Computed values

Within PET-OMat-S (machine-learned potential), A7 elemental antimony (+6.75% shear deformation between [0001] and [1-100]) (remark: without LO-TO splitting) is found to have a highest optical phonon frequency at Γ of 149 cm-1. In experiments on unstrained Sb (R-3m), the highest zone-centre phonon is 150.8 cm⁻¹ (single crystal, 290 K, femtosecond pump-probe reflectivity).
Within DFT-PBE, Ga₄PAs₂Sb [Pm, monoclinic] (constrained to the In₄PAs₂Sb lattice) (remark: without LO-TO splitting) is found to have a highest optical phonon frequency at Γ of 242 cm-1.
ruthenia (RuO₂) [P4₂/mnm, tetragonal] was studied in DFT-PBEsol (remark: without LO-TO splitting), where its highest optical phonon frequency at Γ equals 716 cm-1. As measured, RuO2 (P42/mnm) has a highest zone-centre phonon of 716 cm⁻¹ (rutile, single crystal, B2g, highest of Raman-active modes only, Raman scattering).
Within DFT-PBE, SiGe [P3m1, trigonal] (at 1 gigapascals) (remark: without LO-TO splitting) is found to have a highest optical phonon frequency at Γ of 471 cm-1. In the lab, Si0.5Ge0.5 (diamond-type random alloy, Fd-3m) shows a highest zone-centre phonon of 490 cm⁻¹ (film, 300 K, Raman scattering).
Within MACE-MPA-0 (machine-learned potential), InGaNAs [P3m1] (remark: without LO-TO splitting) is found to have a highest optical phonon frequency at Γ of 430 cm-1.
Within DFT-PBE, HfTiN₂ [P4/mmm, tetragonal] (uniaxial strain ∥ [110]: -1.6%) (remark: without LO-TO splitting) is found to have a highest optical phonon frequency at Γ of 593 cm-1.
TiAg [P4/nmm, tetragonal] was studied in PET-OMat-S (machine-learned potential) (remark: without LO-TO splitting), where its highest optical phonon frequency at Γ equals 268 cm-1.
Within DFT-PBE, Al₃P₂As [I-4m2, tetragonal] (remark: without LO-TO splitting) is found to have a highest optical phonon frequency at Γ of 430 cm-1.
K₂LiFeF₆ [P-3m1, trigonal] was studied in SevenNet-0 (machine-learned potential) (remark: without LO-TO splitting), where its highest optical phonon frequency at Γ equals 537 cm-1.
Cu₃AsSe₂S₂ [Cmm2, orthorhombic] was studied in DFT-PBE (remark: without LO-TO splitting), where its highest optical phonon frequency at Γ equals 315 cm-1.
ReSSe [P-3m1, trigonal] was studied in PBE+D3(BJ) (remark: without LO-TO splitting), where its highest optical phonon frequency at Γ equals 378 cm-1.
Ge₆Si₅C [P3m1, trigonal] was studied in SevenNet-0 (machine-learned potential) (remark: without LO-TO splitting), where its highest optical phonon frequency at Γ equals 533 cm-1.
MgZnO₂ [P-4m2, tetragonal] (biaxially strained by +0.5% in the (001) plane) was studied in DFT (LDA) (remark: without LO-TO splitting), where its highest optical phonon frequency at Γ equals 560 cm-1.
B2NP [R3m] (+3% biaxial strain in the (0001) plane) was studied in SevenNet-0 (machine-learned potential) (remark: without LO-TO splitting), where its highest optical phonon frequency at Γ equals 911 cm-1.
Within DFT-PBE, RhNiAl₂ [P4/mmm, tetragonal] (at 3 gigapascals) (remark: without LO-TO splitting) is found to have a highest optical phonon frequency at Γ of 396 cm-1.
Mg₃Zr₂O₇ [Cmc2₁, orthorhombic] was studied in SevenNet-0 (machine-learned potential) (remark: without LO-TO splitting), where its highest optical phonon frequency at Γ equals 704 cm-1.